DFT results

formula & symmetry & theory & remark & result & lab value \\
\hline
Ca2Mn3O8 & R-3m & HSE06 hybrid DFT & - & theoretical min. direct gap 3.50 eV & - \\
V2O3F4 & Cc & r2SCAN+U & - & theoretical min. direct gap 2.85 eV & - \\
Na2S2O7 & P1 & HSE06 hybrid DFT & - & theoretical min. direct gap 7.08 eV; density 2.26 g/cc; decomposition energy ΔE$_d$ (compound minus competing phases) 10 meV atom⁻¹ & Na2S2O7 (P-1): density 2.658 g/cm³ (298 K) \\
orthorhombic SrGeOS$_2$ & #19 & HSE06 hybrid DFT & - & theoretical min. direct gap 4.20 eV & band gap 3.9 eV (298 K, UV-vis diffuse reflectance) \\
cubic Ag$_3$AsO$_4$ & #218 & r2SCAN meta-GGA & - & theoretical min. direct gap 0.22 eV & band gap 1.55 eV (powder, diffuse reflectance) \\
CsLuS2 & P63/mmc & HSE06 hybrid DFT & - & theoretical min. direct gap 3.92 eV; density 5.52 g/cc & - \\
trigonal InSI & #156 & HSE06 hybrid DFT & - & theoretical min. direct gap 0.70 eV & - \\
monoclinic Na$_4$FeO$_4$ & #15 & r2SCANh & - & theoretical min. direct gap 1.63 eV; density 2.88 g/cc & - \\
tetragonal TlTaF$_6$ & #132 & HSE06 hybrid DFT & - & theoretical min. direct gap 6.09 eV & - \\
orthorhombic KB$_5$O$_6$(OH)$_4$ & #41 & HSE06 hybrid DFT & - & theoretical min. direct gap 6.80 eV & - \\
orthorhombic Zn$_2$VO$_4$ & #74 & DFT (PBE) & - & theoretical min. direct gap 0.18 eV & - \\
BaSiF6 & F-43m & PBE0 & - & theoretical min. direct gap 10.77 eV; density 3.59 g/cc; decomposition energy ΔE$_d$ (compound minus competing phases) 28 meV atom⁻¹ & BaSiF6 (rhombohedral, R-3m): density 4.29 g/cm³ \\
orthorhombic CuNbS$_3$ & #62 & HSE06 hybrid DFT & - & theoretical min. direct gap 1.00 eV & - \\
rhombohedral Tl$_2$Mg(CO$_3$)$_2$ & #166 & HSE06 hybrid DFT & - & theoretical min. direct gap 4.78 eV & - \\
tetragonal K$_2$VBr$_4$F$_2$ & #139 & r2SCAN+U+rVV10 & - & theoretical min. direct gap 1.43 eV & - \\
ZnGeN2 & I-42d & HSE06 hybrid DFT & - & theoretical min. direct gap 3.02 eV; density 6.08 g/cc; decomposition energy ΔE$_d$ (compound minus competing phases) 9 meV atom⁻¹ & ZnGeN2 (beta-NaFeO2-type orthorhombic, Pna21): band gap 3.4 eV (powder, UV-vis diffuse reflectance) \\
monoclinic TlBS$_3$ & #14 & HSE06 hybrid DFT & - & theoretical min. direct gap 2.74 eV & - \\
YAuTe2 & P-421m & HSE06 hybrid DFT & - & theoretical min. direct gap 0.85 eV & - \\
tetragonal Li$_2$CoInO$_4$ & #91 & r2SCAN+U & - & theoretical min. direct gap 3.16 eV & - \\
orthorhombic Cs$_2$TiS$_4$ & #63 & HSE06 hybrid DFT & - & theoretical min. direct gap 1.77 eV & - \\
brannerite-type MnV2O6 & C2/m & r2SCAN+U & - & theoretical min. direct gap 1.44 eV & smallest direct gap 1.44 eV (powder, diffuse reflectance) \\
rhombohedral CdCN$_2$ & #160 & HSE06 hybrid DFT & - & theoretical min. direct gap 3.22 eV & - \\
tetragonal NaAg$_4$F$_5$ & #87 & HSE06 hybrid DFT & - & theoretical min. direct gap 1.89 eV & - \\
trigonal Cs$_2$MnGaH$_6$ & #164 & HSE06 hybrid DFT & - & theoretical min. direct gap 3.04 eV & - \\
CaHfO3 & Cmcm & HSE06 hybrid DFT & - & theoretical min. direct gap 4.88 eV & - \\
monoclinic TcO(SO$_4$) & #15 & HSE06 hybrid DFT & - & theoretical min. direct gap 2.11 eV & - \\
monoclinic HoIBr$_2$ & #12 & HSE06 hybrid DFT & 4f levels left out & theoretical min. direct gap 4.45 eV & - \\
trigonal Pt$_2$SnS$_6$ & #162 & HSE06+D3 & - & theoretical min. direct gap 1.77 eV; density 6.63 g/cc & - \\
tetragonal KAg$_4$Br$_5$ & #82 & r2SCAN meta-GGA & - & theoretical min. direct gap 1.96 eV & - \\
Ba2MgTeO6 & Fm-3m & HSE06 hybrid DFT & - & theoretical min. direct gap 4.11 eV; bandgap calculated with spin–orbit coupling (SOC) 4.11 eV; density 6.48 g/cc; decomposition energy ΔE$_d$ (compound minus competing phases) -63 meV atom⁻¹ & - \\
rhombohedral CsWIF$_6$ & #160 & HSE06 hybrid DFT & - & theoretical min. direct gap 2.79 eV & - \\
orthorhombic CsKCuSb & #63 & HSE06 hybrid DFT & - & theoretical min. direct gap 1.33 eV & - \\